DFT results

Formula  Space group  System  Functional  Remark  Result  measured
Ga3Co3Mn3Nb2Ta  Imm2, #44  -  hybrid DFT (HSE06)  doubtful  calculated band gap 1.15 eV  -
MgGaZnTa  I-4m2, #119  on the lattice of TaZnGaAl  hybrid DFT (HSE06)  -  density of states within about 0.2 eV of the Fermi level 0.519 states/eV per atom; mean Fermi velocity 4.842 10⁵ m/s  -
PtSrTeO6  P312, #149  -4.5% biaxial strain in the (0001) plane  DFT (PBEsol)  -  energy relative to the unstrained cell 48.86 meV/atom; mean in-plane stress, positive in tension -12.46 GPa  -
CdZn3Se4  Pm  -  GW (G0W0@HSE06)  -  calculated band gap 2.50 eV  CdZn3Se4 (alloy, F-43m): band gap 2.46 eV (film, 15 K, photoluminescence)
Ag2SrO2  P-3m1, #164  -  RPA@r²SCAN  -  formation energy -1.17 eV/atom  -
AlV5  Cmmm, #65  on the lattice of Nb5Al  vdW-DF-cx  -  density of states within about 0.2 eV of the Fermi level 1.402 states/eV per atom  -
wurtzite boron phosphide  -  -  DFT (LDA)  -  calculated smallest direct gap 2.729 eV  BP (F-43m): smallest direct gap 4.25 eV (film, photo- and electroreflectance)
ordered Ga0.5Al0.5N  P4/mmm, #123  -  hybrid DFT (HSE06)  -  calculated smallest direct gap 3.678 eV  -